Simulation summary

With r2SCAN+D3(BJ)-ATM, we obtain for Cs2NaGaBr6 (Fm-3m) (at the lattice parameters of Cs2NaInBr6) an ε(0) of 9.6.
Calculations on VMnIrNi (Pmmm) (-1% [100] uniaxial strain) with WC (remark: doubtful) yield an electronic DOS in a window of about ±0.2 eV centered on the Fermi energy of 0.916 states/eV per atom, a mean carrier speed at the Fermi energy of 2.998 10⁵ m/s, a near-EF spin polarization of -0.13 % and a maximum local spin moment of 2.393 μB.
Calculations on Cu4SnGeS6 (Cm) with optPBE-vdW yield a volume per atom of 20.1 Å^3/atom.
In the lab, AuIn (phase not stated) shows a formation enthalpy of -10.8 kcal/mol, or -0.234 eV/atom (298.15 K). Calculations on AuIn (P63/mmc) with HSE06 hybrid DFT yield an enthalpy of formation of -0.24 eV/atom.
With PBE0, we obtain for InB4NAs4 (R3m) a volume per atom of 14.1 Å^3/atom.
Calculations on RaNiBr6 (R-3m) with optB86b-vdW yield an enthalpy of formation of -1.24 eV/atom.
With LDA+U, we obtain for TiO2 (Pna21) (-2% [010] uniaxial strain) a strain energy per atom of 0.901 meV per atom and a uniaxial stress (tension positive) of -0.582 GPa.
With MACE-MPA-0 (machine-learned potential), we obtain for Cr3Mo2WB6 (C2) a frequency of the lowest Γ-point optical mode (negative values denote imaginary frequencies) of 162.2 cm⁻¹.
Calculations on SrLi2S2 (P-3m1) with r2SCAN meta-GGA yield a hole eff. mass (directional harmonic avg.) of 0.672 mₑ.
With PET-OMat-S+D3(BJ) (machine-learned potential), we obtain for Li2ZnScInSe4S (Cm) an enthalpy of formation of -1.08 eV/atom.
Calculations on Ge2P2Te5 (P-3m1) with DFT-LDA yield a frequency of the lowest Γ-point optical mode (negative values denote imaginary frequencies) of -74.13 cm⁻¹.
Calculations on SrThF6 (Fm-3m) with r2SCAN meta-GGA yield a theoretical bandgap of 7.58 eV.
Calculations on ZnSc2GeN4 (Pm) with HSE06 hybrid DFT yield a theoretical Eg (direct) of 2.354 eV.
With optPBE-vdW, we obtain for TaVMo2 (Cmmm) an electronic DOS in a window of about ±0.2 eV centered on the Fermi energy of 0.804 states/eV per atom and a mean carrier speed at the Fermi energy of 5.145 10⁵ m/s.
Measurements on NaHF2 (R-3m) find a density of 2.14 g/cm³. Calculations on NaHF2 (Pnnm) with r2SCAN meta-GGA yield a lattice parameter a of 4.690 Å, a cell parameter along the b axis of 5.494 Å, a c-axis lattice parameter of 3.378 Å, a calculated density of 2.365 g/cc, an average nearest-neighbor distance of 1.426 Å and an average F nearest-neighbor distance of 1.136 Å.
With HSE06 hybrid DFT, we obtain for ordered K0.5Na1.5Te (P-4m2) a theoretical Eg (direct) of 2.795 eV.
Calculations on GdIr2Si2 (I4/mmm) with LDA+U yield a theoretical bandgap of 0.00 eV.
Experimentally, BAs (cubic, F-43m) has a band gap of 1.81 eV. With r2SCANh, we obtain for wurtzite BAs (P63mc) a theoretical bandgap of 1.83 eV.
Calculations on pyrite-type MgSe2 with DFT (PBEsol) yield a ν_VRH of 0.267, a longitudinal acoustic velocity (polycrystalline average) of 4.569 km s⁻¹, a transverse sound velocity vt of the polycrystalline aggregate of 2.576 km s⁻¹ and an elastic-constant Debye temperature TD of 304.0 K.
With r2SCAN meta-GGA, we obtain for YSc2In2N5 (R-3m) a volume per atom of 12.6 Å^3/atom.
Calculations on RhAl4 (R-3m) with HSE06 hybrid DFT yield an electronic DOS in a window of about ±0.2 eV centered on the Fermi energy of 0.379 states/eV per atom.
With HISS+SOC, we obtain for Mg2CdHgZnTe5 (Cm) a theoretical Eg (direct) of 1.961 eV.
Calculations on Ti2NbAlC2 (P3m1) with HSE06 hybrid DFT yield a theoretical bandgap of 0.00 eV.
Calculations on InGa3P3As (Amm2) (-0.5% [001] uniaxial strain) with r2SCAN meta-GGA yield a frequency of the lowest Γ-point optical mode (negative values denote imaginary frequencies) of 61.89 cm⁻¹.
Calculations on MgCdZn2O4 (Cmmm) with vdW-DF2 yield an enthalpy of formation of -1.88 eV/atom.
Calculations on TiRu3RhAl3 (Amm2) with OFR2 yield an electronic DOS in a window of about ±0.2 eV centered on the Fermi energy of 0.484 states/eV per atom.
Calculations on Be3CdS3Se (R3m) with r2SCAN meta-GGA yield a hole eff. mass (directional harmonic avg.) of 0.513 mₑ.
With DFT-LDA, we obtain for MgCd2Hg2S5 (Imm2) a CBM effective mass of 0.07 mₑ.
Calculations on Cs2NaGaH6 (Fm-3m) with HSE06 hybrid DFT (remark: doubtful: it includes the strain energy of another functional's geometry) yield an enthalpy of formation of -0.16 eV/atom.
Measurements on unstrained Ge (Fd-3m) find a volume of 22.63 Å³/atom (diffraction). Calculations on hexagonal-diamond Ge (-1.2% biaxial strain parallel to (11-20)) with GFN1-xTB (tight binding) yield a volume per atom of 24.0 Å^3/atom.
With DFT (PBEsol), we obtain for Ti5Pt3 (Im-3m) a theoretical bandgap of 0.00 eV.
When Bi2O2Se (I4/mmm) at ambient pressure is measured, the Poisson's ratio is 0.36, the longitudinal speed of sound is 3541 m/s and the transverse speed of sound is 1637 m/s. Calculations on Bi2O2Se (I4/mmm) (at p = 5 GPa) with DFT (PBEsol) yield a C33 of 159.2 GPa, a C44 of 34.96 GPa, a ν_VRH of 0.315, a longitudinal acoustic velocity (polycrystalline average) of 4.150 km s⁻¹, a transverse sound velocity vt of the polycrystalline aggregate of 2.157 km s⁻¹ and an elastic-constant Debye temperature TD of 277.8 K.